{"compound": "GaIn2PAs2", "space_group": "No. 44", "method": "PBEsol+SOC", "calculated band gap E_g [eV]": 0.00}
{"compound": "ordered AlP0.5As0.25Sb0.25", "space_group": "No. 25", "method": "WC", "calculated band gap E_g [eV]": 0.44}
{"compound": "cubic GaP", "method": "GW (G₀W₀@PBE)", "calculated band gap E_g [eV]": 2.18, "experiment": "band gap = 2.26 eV (approximate)"}
{"compound": "ZnPbS2", "space_group": "No. 156", "method": "HSE06@PBE", "calculated band gap E_g [eV]": 1.38}
{"compound": "ordered Sn0.1Si0.4Ge0.5", "space_group": "No. 8", "system": "uniaxial strain ε = +0.8% along [001]", "method": "PBE+rVV10L", "calculated band gap E_g [eV]": 0.25}
{"compound": "GaAl2As3", "space_group": "I-4m2", "method": "HSE06@PBE", "calculated band gap E_g [eV]": 2.02}
{"compound": "WCu", "space_group": "R-3m", "system": "-0.75% biaxial strain in the (0001) plane", "method": "DFT (PBEsol)", "calculated band gap E_g [eV]": 0.00}
{"compound": "ordered Mg0.5Zn0.5Se", "space_group": "No. 160", "system": "uniaxial strain ε = -1.5% along [0001]", "method": "HSE06@PBE", "calculated band gap E_g [eV]": 2.60}
{"compound": "Ag2Cd", "space_group": "I4/mmm", "method": "DFT (PBEsol)", "calculated band gap E_g [eV]": 0.00}
{"compound": "NbTa2PS10", "space_group": "No. 25", "system": "pressure: 1 GPa", "method": "DFT-LDA", "calculated band gap E_g [eV]": 0.00}
{"compound": "SnPbS2", "system": "free-standing 2D crystal, biaxially strained in plane by +0.75%", "method": "HSE06@PBE", "calculated band gap E_g [eV]": 1.99}
{"compound": "akimotoite (MgSiO3)", "space_group": "No. 148", "system": "biaxial ε_∥ = -2%, (0001) plane", "method": "HSE06 hybrid DFT", "calculated band gap E_g [eV]": 8.02, "experiment": "unstrained MgSiO3 (enstatite, Pbca): band gap = 8.8 eV (300 K, normal-incidence specular reflectance)"}
{"compound": "wurtzite MgO", "system": "in the ZnO lattice", "method": "r2SCAN meta-GGA", "calculated band gap E_g [eV]": 4.36, "experiment": "unstrained MgO (Fm-3m): band gap = 7.6 eV"}
{"compound": "PbI2", "space_group": "No. 136", "method": "PBE0@PBE", "calculated band gap E_g [eV]": 3.18, "experiment": "PbI2 (hexagonal, P-3m1): band gap = 2.32 eV (298 K)"}
{"compound": "WLa2O6", "space_group": "No. 19", "system": "uniaxial strain ε = +1% along [010]", "method": "PBE0@PBE", "calculated band gap E_g [eV]": 5.90}
{"compound": "ordered Ge2.5Si0.5N4", "space_group": "No. 166", "system": "-3.6% strain along [1-100], no Poisson relaxation", "method": "HSE06@PBE", "calculated band gap E_g [eV]": 3.18}
{"compound": "WCaBa2O6", "space_group": "No. 225", "system": "(001) in-plane biaxial strain of +1.6%, no out-of-plane cell relaxation", "method": "HSE06@PBE", "calculated band gap E_g [eV]": 4.52, "experiment": "unstrained WCaBa2O6 (I4/m): band gap = 3.6 eV (powder, diffuse reflectance)"}
{"compound": "InS", "space_group": "No. 58", "system": "shear strain of +4.5% between the [100] and [001] directions", "method": "B3LYP", "calculated band gap E_g [eV]": 2.55, "experiment": "unstrained InS (β, orthorhombic, Pnnm): band gap = 2.07 eV (indirect)"}
{"compound": "Ge2Zn3As2O2", "space_group": "I4/mmm", "method": "HSE06 hybrid DFT", "calculated band gap E_g [eV]": 0.00}
{"compound": "Fe2Pd", "space_group": "No. 69", "system": "in the MnFe2 lattice", "method": "DFT (PBE)", "calculated band gap E_g [eV]": 0.00}
{"compound": "ScAsSe2Te", "system": "sheet", "method": "DFT-LDA", "calculated band gap E_g [eV]": 1.24}
{"compound": "ordered AgTa0.5Nb0.5O3", "space_group": "No. 148", "method": "PW91", "calculated band gap E_g [eV]": 1.55}
{"compound": "AlGaO3", "space_group": "No. 31", "system": "(001) in-plane biaxial strain of +1%, no out-of-plane cell relaxation", "method": "HSE06@PBE", "calculated band gap E_g [eV]": 4.31, "experiment": "AlGaO3 (alloy, R-3c): band gap = 6.45 eV (film, XPS energy-loss onset)"}
{"compound": "GaAgSeTe", "space_group": "No. 9", "method": "GW (G₀W₀@PBE)", "calculated band gap E_g [eV]": 0.88}
{"compound": "Nb2WHfSi4", "space_group": "No. 47", "system": "pressure: 20 GPa", "method": "WC", "calculated band gap E_g [eV]": 0.00}
{"compound": "Ga2Co6Mn3Si", "space_group": "No. 139", "system": "biaxial ε_∥ = -0.5%, (001) plane", "method": "DFT (PBEsol)", "calculated band gap E_g [eV]": 0.00}
{"compound": "ordered Sn0.2Si0.8C", "space_group": "No. 156", "system": "biaxial ε_∥ = +1%, (11-20) plane", "method": "B3LYP", "calculated band gap E_g [eV]": 2.05}
{"compound": "CrCd2O4", "space_group": "No. 139", "system": "pressure: 15 GPa", "method": "r2SCAN meta-GGA", "calculated band gap E_g [eV]": 0.00}
{"compound": "Na4NBr", "space_group": "P-6m2", "system": "on the lattice of Na4NCl", "method": "PBE0", "calculated band gap E_g [eV]": 0.53}
{"compound": "AlCaLiP2", "space_group": "No. 47", "method": "PBEsol+D3", "calculated band gap E_g [eV]": 0.00}
{"compound": "WNbS3Te", "space_group": "P3m1", "system": "+2.4% biaxial strain in the (0001) plane", "method": "r2SCAN meta-GGA", "calculated band gap E_g [eV]": 0.00}
{"compound": "ordered Mg0.5Zn0.5S0.5Se0.5", "space_group": "No. 25", "system": "uniaxial strain ε = -1% along [001]", "method": "PBEsol+SOC", "calculated band gap E_g [eV]": 1.79}